r²SCAN predicts that delafossite CuScO2 (space group R-3m) has a density ρ of 4.548 g/cm3, a mean distance to the closest neighbouring atom of 1.902 angstrom, a lattice parameter along the a axis of 3.224 angstrom, a lattice parameter c of 17.10 angstrom and an average distance from the Sc site to its 6 nearest neighbors of 2.123 angstrom. As measured, it has a = 3.216, c = 17.089 Å (diffraction). GGA-PBEsol gives NbV2RuO8 (space group Cm) (under uniaxial strain of +2.25% in the [001] direction, other dimensions fixed) a mean distance to the closest neighbouring atom of 1.840 angstrom, a shortest Nb–X distance (X in the first shell) of 1.797 angstrom and a longest Nb–X distance (X = first-shell neighbor) of 2.266 angstrom. GGA-PBE predicts that Na3MgYSe4 (space group P-43m) has a calculated Eg (direct) of 2.295 eV. r2SCAN+rVV10 predicts that Ba2ZrTaO6 (space group P4/mmm) has a density of states within about 0.2 eV of the Fermi energy of 0.196 states/eV per atom.